Computed values

| crystal | symmetry | case | method | remark | calculated band gap [eV] | experiment |
|---|---|---|---|---|---|---|
| CdPbAs2 | I-42d | - | AM05 | - | 0.00 | - |
| SrAsH | R3m | +1.5% biaxial strain in the (0001) plane | r2SCAN | - | 1.06 | - |
| Ti3Co3NiPtAl2 | Cm | -3.6% uniaxial strain along [010] | PBEsol | - | 0.00 | - |
| KInI3 | R3 | - | GW (G₀W₀@r2SCAN) | - | 2.11 | - |
| Ca3Mg2Cu2As4 | P-3m1 | - | HSE03 | - | 0.80 | - |
| Ba2BiI | R-3m | - | HSE06 | - | 1.51 | - |
| Fr2PtF6 | Fm-3m | on the lattice of Fr2NiF6 | HSE06 | - | 4.97 | - |
| Ta4Co7Ag | R-3m | - | HSEsol | - | 0.00 | - |
| LaY3Ag2 | P4/mmm | +1.2% uniaxial strain along [110] | HSE06 | - | 0.00 | - |
| MgMn2SSe2 | Imm2 | - | PBEsol | not the ground state; doubtful: the gap is so narrow that the bands may be crossed or inverted | 0.09 | - |
| Ta3Pd2 | I4/mmm | -1.5% biaxial strain in the (100) plane | r2SCAN | - | 0.00 | - |
| Mo3Cr5 | P4/mmm | - | HSE06 | - | 0.00 | - |
| C10H10Cl2HgN6O2 | P-1 | - | M11 | - | 8.96 | - |
| YScAlIn3Te6 | C2 | C2 order with 47% unlike pairs | r2SCAN | - | 0.79 | - |
| MgPtAu6 | I4/mmm | - | HSE06 | - | 0.00 | - |
| Ba2Bi2O7 | Imma | - | MS-B86bl | - | 0.50 | - |
| Sr2Ir2GeSi | P4mm | - | HSE06 | - | 0.00 | - |
| HfZr3Se6Te2 | P3m1 | at 3 GPa | rev-vdW-DF2 | - | 0.00 | - |
| Zr3HfSe2Te6 | P2/m | +2.4% biaxial strain in the (010) plane | r2SCAN+rVV10 | - | 0.00 | - |
| CuAu-type NbIr | - | -1% uniaxial strain along [001] | GW (G₀W₀@PBEsol) | - | 0.00 | unstrained NbIr (phase not stated): band gap = 0 eV (a metal, no gap) |
| PtTaF6 | C2/m | -2.4% biaxial strain in the (100) plane | LDA | - | 0.00 | - |
| Co6NiTa2V2 | P3m1 | - | PBEsol | - | 0.00 | - |
| IrCuC4 | Cmmm | on the lattice of IrCuO4 | PBEsol+SOC | - | 0.00 | - |
| Ba2ZrTiO6 | P4/mmm | - | GW (G₀W₀@r2SCAN) | - | 3.41 | Ba2ZrTiO6 (alloy, Pm-3m): band gap = 3.3 eV (diffuse reflectance) |
| BaAg2GeSe3S | Cm | +0.75% biaxial strain in the (010) plane | r2SCAN | - | 0.54 | - |
| GeIBr2 | C2/m | at 2 GPa | MGGAC | - | 3.01 | - |
| C4H10F4GeS2 | P21/c | at 4.5 GPa | HSE06+D3(BJ) | - | 6.06 | - |
| Ta4Ni | I4/m | on the lattice of Ta4Pd | HSE06 | - | 0.00 | - |
| AuNi4In | Cmmm | - | HSEsol | doubtful: it relaxed to a cell whose proportions differ from the given one's by over 8% | 0.00 | - |
| rock-salt NbC | Fm-3m | +3.38% shear strain between [110] and [001] | vdW-DF2 | - | 0.00 | unstrained NbC (NaCl type, Fm-3m): band gap = 0 eV (a metal, no gap) |
| YHf4Mn5 | P4/mmm | - | PBEsol+DMFT | - | 0.00 | - |
| Mn4C2PSe | P-6m2 | - | PBEsol+DMFT | - | 0.00 | - |